When YScIn2N4 [P4mm] (-2% biaxial strain in the (001) plane) is calculated with HISS (remark: without LO-TO splitting), the maximum zone-center phonon frequency (no LO-TO splitting) is 643 cm⁻¹. In experiments on unstrained MgSiO3 (R-3), the highest zone-centre phonon is 802 cm⁻¹ (powder, 293 K, Raman spectroscopy). When akimotoite (MgSiO3) (+3% uniaxial strain along [0001]) is calculated with DFT-PBEsol (remark: without LO-TO splitting), the maximum zone-center phonon frequency (no LO-TO splitting) is 755 cm⁻¹.